Calculated properties

Formula	Symmetry	Case	Functional	Remark	Result	expt.
monoclinic Na₂Ti₃O₇	P2₁/m	using the r²SCAN-relaxed structure	G0W0@PBE	-	computed minimum direct band gap 5.10 eV	optical gap 3.7 eV (pristine, undoped, UV-vis diffuse reflectance)
AgCuZnSiTe4	I-4	-	GW (G0W0@r2SCAN)	-	computed minimum direct band gap 1.07 eV; computed fundamental gap including spin–orbit effects 0.89 eV; computed lowest direct energy gap with spin–orbit effects 0.89 eV	-
rhombohedral YbSbO₃	R-3	-	HSE06 hybrid DFT	-	computed minimum direct band gap 3.29 eV	-
YbHCl	P4/nmm	-	GW (G0W0@r2SCAN)	-	computed minimum direct band gap 1.55 eV; computed fundamental gap including spin–orbit effects 1.19 eV; computed lowest direct energy gap with spin–orbit effects 1.20 eV	-
monoclinic Pb₂VO₂(SeO₃)₂Cl	P2₁	using the r²SCAN-relaxed structure	G0W0@HSE06	-	computed minimum direct band gap 3.30 eV	-
marshite (CuI)	-	r2SCAN+rVV10 optimized structure	G0W0@PBE	-	computed minimum direct band gap 2.81 eV	band gap 3.1 eV (γ, direct)
delafossite CuAlO₂	R-3m	-	GW (G0W0@r2SCAN)	-	computed minimum direct band gap 3.92 eV; renormalisation factor Z at the valence-band maximum 0.69; Z(CBM) 0.74; computed fundamental gap including spin–orbit effects 3.41 eV; computed lowest direct energy gap with spin–orbit effects 3.91 eV	-
orthorhombic YCuS₂	P2₁2₁2₁	-	GW (G0W0@r2SCAN)	-	computed minimum direct band gap 2.25 eV; computed fundamental gap including spin–orbit effects 2.24 eV; computed lowest direct energy gap with spin–orbit effects 2.24 eV	-
orthorhombic Cs₃Cu₂I₅	Pnma	r2SCAN+rVV10 optimized structure	G0W0@r2SCAN	-	computed minimum direct band gap 4.61 eV	band gap 3.8 eV (single crystal)
trigonal MgIrAsO₆	P-31c	-	HSE06 hybrid DFT	-	computed minimum direct band gap 1.00 eV	-
LaOI	P4/nmm	-	GW (G0W0@r2SCAN)	-	computed minimum direct band gap 5.56 eV; computed fundamental gap including spin–orbit effects 5.24 eV; computed lowest direct energy gap with spin–orbit effects 5.24 eV	optical gap 4.82 eV (powder, diffuse reflectance edge)
SrScIrO6	P312	-	HSE06 hybrid DFT	-	computed minimum direct band gap 1.00 eV	-
orthorhombic FeZrF₆	Immm	-	GW (G0W0@r2SCAN)	-	computed minimum direct band gap 4.68 eV	-
Cs3AgCu2Cl8	C2/m	-	r2SCAN+rVV10	-	computed minimum direct band gap 0.14 eV	-
kesterite Cu₂ZnGeS₄	-	using the r²SCAN-relaxed structure	G0W0@r2SCAN, plus r2SCAN's shift by spin-orbit coupling	-	computed minimum direct band gap 1.85 eV	band gap 2.25 eV (single crystal, spectroscopic ellipsometry at room temperature)
monoclinic K₃BiF₇	Cm	-	HSE06 hybrid DFT	-	computed minimum direct band gap 1.51 eV; computed fundamental gap including spin–orbit effects 1.43 eV	-
monoclinic CaV₂O₆	C2/m	using the r²SCAN-relaxed structure	G0W0@r2SCAN	-	computed minimum direct band gap 4.97 eV	-
tetragonal AgCuInGaSe₄	I-4	-	GW (G0W0@r2SCAN)	-	computed minimum direct band gap 0.99 eV; computed fundamental gap including spin–orbit effects 0.96 eV; computed lowest direct energy gap with spin–orbit effects 0.96 eV	-
AcNiIrO6	P312	-	r2SCAN+U	-	computed minimum direct band gap 0.62 eV; computed fundamental gap including spin–orbit effects 0.41 eV	-
gamma-CuBr	-	using the r²SCAN-relaxed structure	G0W0@HSE06	-	computed minimum direct band gap 3.11 eV	band gap 2.94 eV (298 K)
La3CuGeSe7	P63	on the r2SCAN+rVV10 structure	G0W0@HSE06	-	computed minimum direct band gap 2.64 eV	band gap 2.0 eV (hexagonal, approximate value)
trigonal Pu₂(CN₂)N₂	P-3m1	-	HSE06 hybrid DFT	-	computed minimum direct band gap 1.67 eV	-
Tb3Cu3Sb4	I-43d	-	GW (G0W0@r2SCAN)	4f levels left out	computed minimum direct band gap 0.66 eV	-
triclinic CrV₂O₆	P-1	-	HSE06 hybrid DFT	-	computed minimum direct band gap 2.57 eV	-
tetragonal La₂O₂Te	I4/mmm	-	GW (G0W0@r2SCAN)	-	computed minimum direct band gap 3.54 eV; computed fundamental gap including spin–orbit effects 3.09 eV; computed lowest direct energy gap with spin–orbit effects 3.28 eV	-
rhombohedral ScNbNi₂Sn₂	R3m	-	GW (G0W0@r2SCAN)	-	computed minimum direct band gap 1.19 eV; computed fundamental gap including spin–orbit effects 0.60 eV; computed lowest direct energy gap with spin–orbit effects 1.17 eV	-
Tl3CuNb2Se12	P21/c	on the r2SCAN+rVV10 structure	G0W0@r2SCAN, plus r2SCAN's shift by spin-orbit coupling	-	computed minimum direct band gap 1.70 eV	-
Ca5BiP2	I4/mcm	-	HSE06 hybrid DFT	-	computed minimum direct band gap 0.97 eV; computed fundamental gap including spin–orbit effects 0.74 eV	-
orthorhombic Ag₂GeS₃	Cmc2₁	using the r²SCAN-relaxed structure	G0W0@PBE	-	computed minimum direct band gap 1.77 eV	smallest direct gap 2.13 eV (powder, UV-vis diffuse reflectance)
tetragonal LaMoO₄	I4₁/a	-	GW (G0W0@r2SCAN)	-	computed minimum direct band gap 1.21 eV; computed fundamental gap including spin–orbit effects 1.15 eV; separation of the spin-resolved conduction band edges Ec↑ and Ec↓ 0.20 eV; renormalisation factor Z at the valence-band maximum 0.63; Z(CBM) 0.63	-
tetragonal Ce₂O₂IBr	P4mm	-	HSE06 hybrid DFT	-	computed minimum direct band gap 3.35 eV	-
tetragonal AgMgAsO₄	I-4	-	GW (G0W0@r2SCAN)	-	computed minimum direct band gap 5.37 eV; renormalisation factor Z at the valence-band maximum 0.78; Z(CBM) 0.85; computed fundamental gap including spin–orbit effects 4.92 eV; computed lowest direct energy gap with spin–orbit effects 5.30 eV	-